First-principles data

## BeCdSi₂P₄ [#82]
PBEsol results
volume per atom: 18.6 Å^3/atom

## Nb3Au [Pm-3n], +1.5% biaxial strain in the (111) plane
r2SCAN results
volume per atom: 17.9 Å^3/atom
experimental value: unstrained Nb3Au (Pm-3n): volume 17.66 Å³/atom (diffraction)